We ran MACE-MPA-0 (machine-learned potential) on NSiVZr (space group #160) and found that its elastic modulus C$_{44}$ is 50.49 GPa, its VRH Poisson's ratio is 0.365, its isotropic aggregate V$_{P}$ is 5.566 km s⁻¹, its v$_{t}$ (polycrystal) is 2.568 km s⁻¹ and its elastic Debye temperature θ$_{D}$ is 360.6 K.

We ran PBE+D3(BJ) on STeW (space group #164) (-2.25% biaxial strain in the (0001) plane, other dimensions held) (remark: without LO-TO splitting) and found that its maximum zone-center phonon frequency (no LO-TO splitting) is 413 1/cm.

We ran LDA on F$_{8}$GePb$_{2}$Sn (space group #99) (remark: doubtful: it includes the strain energy of another functional's geometry) and found that its heat of formation is -2.48 eV per atom.

When ScTlS2 (space group P63/mmc) (+2.4% biaxial strain in the (10-10) plane) is calculated with TPSS, the electron band mass is 1.27 m₀.

We ran vdW-DF-cx on B$_{5}$In$_{3}$N$_{8}$ (space group #25) (remark: doubtful: it includes the strain energy of another functional's geometry) and found that its heat of formation is -0.32 eV per atom.

We ran PBEsol on AgAlCd$_{2}$S$_{4}$ (space group #31) and found that its maximum first-shell bond length around sulfur is 2.533 Å.

We ran PBEsol on CoCuMg$_{14}$O$_{16}$ (space group #123) and found that its a-axis length is 8.437 Å, its cell length c is 4.179 Å, its density is 4.012 g/cm3, its ⟨d$_{NN}$⟩ is 2.082 Å, its minimum first-shell distance around Co is 2.089 Å and its maximum first-shell bond length around cobalt is 2.093 Å.

When HfSe$_{2}$ (space group #194) is calculated with rev-vdW-DF2, the volume per atom is 24.8 Å³/atom.

We ran PBEsol on CrO$_{2}$Pt (space group #12) (+3.6% uniaxial strain along [001]) and found that its a-axis length is 4.799 Å, its cell length b is 2.871 Å, its cell length c is 6.529 Å, its density is 10.70 g/cm3, its ⟨d$_{NN}$⟩ is 1.982 Å and its minimum first-shell distance around Pt is 2.044 Å.

When C$_{2}$InTa (space group #186) is calculated with PET-OMAD-S (machine-learned potential), the isotropic shear modulus μ (Hill approximation) is 44.16 GPa, the Hill-averaged Young's modulus is 120.5 GPa, the elastic modulus C$_{11}$ is 232.1 GPa, the elastic modulus C$_{12}$ is 136.6 GPa, the elastic modulus C$_{13}$ is 110.1 GPa and the elastic modulus C$_{33}$ is 177.1 GPa.

When CdHgTe$_{2}$ (space group #156) (at 1 GPa) is calculated with Stillinger-Weber (force field), the volume per atom is 33.1 Å³/atom.

Measurements on unstrained NZr (Fm-3m) find a density of 7.35 g/cm³ (theoretical full density). When cubic NZr (+1% uniaxial strain along [001]) is calculated with PBEsol, the density is 7.363 g/cm3, the ⟨d$_{NN}$⟩ is 2.272 Å, the minimum first-shell distance around Zr is 2.272 Å, the maximum first-shell bond length around zirconium is 2.299 Å and the mean transverse strain ε$_{trans}$ is -0.163 %.

We ran LDA on CoCuH$_{4}$O$_{4}$ (space group #2) and found that its total magnetic moment per atom is 0.30 μB/atom.

We ran r2SCAN on Co$_{2}$Cr$_{3}$O$_{14}$Sr$_{5}$ (space group #1) and found that its total magnetic moment per atom is 0.25 μB/atom.

We ran PBEsol on Si$_{2}$Sn$_{2}$SrTi (space group #38) and found that its N(E) within ~0.2 eV of E$_{F}$ is 0.702 states/eV per atom.

We ran PBE on Mg$_{2}$SSe$_{5}$Zn$_{4}$ (space group #156) and found that its calculated band-gap energy is 1.48 eV.

When cubic O$_{3}$PbTi is calculated with GW (G0W0 from LDA), the calculated direct gap E$_{g}$,dir is 2.812 eV.

When O$_{8}$Si$_{3}$Sn (space group #160) (at 5 GPa) is calculated with GLLB-SC, the calculated direct gap E$_{g}$,dir is 6.901 eV.

In experiments on MgO3Sn (phase not stated), the optical gap is 3.38 eV (film, direct allowed, spray-deposited from 1:1 Mg:Sn solution, annealed at 500 C, Tauc plot). When MgO$_{3}$Sn (space group #12) is calculated with optB88-vdW, the calculated band-gap energy is 1.98 eV.

When BaHfO$_{6}$SrZr (space group #166) (+2% uniaxial strain along [1-100], other dimensions held) is calculated with PBEsol, the electron band mass is 0.48 m₀.

When ReS8TaW2 (space group P-6m2) (+2% strain applied along the [11-20] axis) is calculated with optB88-vdW, the calculated band-gap energy is 0.00 eV.

We ran PBE on AsFeLi (space group #129) and found that its N(E) within ~0.2 eV of E$_{F}$ is 0.700 states/eV per atom, its spin polarisation in the vicinity of the Fermi level is -32.59 % and its largest local spin magnetic moment μ$_{spin}$ is 1.318 μ_B.

When MnPbO4 (space group Cmmm) is calculated with LDA+U, the largest local spin magnetic moment μ$_{spin}$ is 3.009 μ_B.

Experimentally, unstrained CaCd2P2 (P-3m1) has a band gap of 1.58 eV (powder, photoluminescence). When CaCd2P2 (space group P-3m1) (+2% biaxial strain in the (0001) plane) is calculated with PBE, the calculated direct gap E$_{g}$,dir is 0.864 eV.

When Ba2SnSi2O8 (space group P4bm) is calculated with LDA, the volume per atom is 14.6 Å³/atom.

When ClFNa$_{2}$ (space group #123) is calculated with LAK, the volume per atom is 17.3 Å³/atom.

We ran HSE06 on Al$_{3}$As$_{2}$InN$_{2}$ (space group #156) (P3m1 order with 22% unlike pairs) and found that its calculated band-gap energy is 0.00 eV.

We ran PBEsol on Ba2H3NO6 (space group P-62m) (+2% uniaxial strain along [0001]) and found that its static relative permittivity is 10.1.

We ran MACE-MPA-0 (machine-learned potential) on Ca$_{6}$GeN$_{2}$Si (space group #225) and found that its isotropic shear modulus μ (Hill approximation) is 31.11 GPa, its Hill-averaged Young's modulus is 76.31 GPa, its elastic modulus C$_{11}$ is 75.12 GPa, its elastic modulus C$_{12}$ is 32.13 GPa, its elastic modulus C$_{44}$ is 39.86 GPa and its VRH Poisson's ratio is 0.226.

We ran PBE on NbO$_{10}$P$_{2}$Ta (space group #6) and found that its density is 4.320 g/cm3, its ⟨d$_{NN}$⟩ is 1.656 Å, its a-axis length is 4.650 Å, its cell length b is 3.808 Å, its cell length c is 10.80 Å and its conventional unit cell angle β is 95.01 deg.

We ran SevenNet-l3i5 (machine-learned potential) on GeO$_{8}$SiZn$_{4}$ (space group #82) (remark: without LO-TO splitting) and found that its maximum zone-center phonon frequency (no LO-TO splitting) is 850 1/cm.

When Bi$_{2}$Te$_{3}$ (space group #166) (+2% biaxial strain in the (0001) plane, other dimensions held) is calculated with PBE+D3(BJ), the strain energy is 6.972 meV per atom and the average in-plane stress (tensile positive) is 1.721 GPa.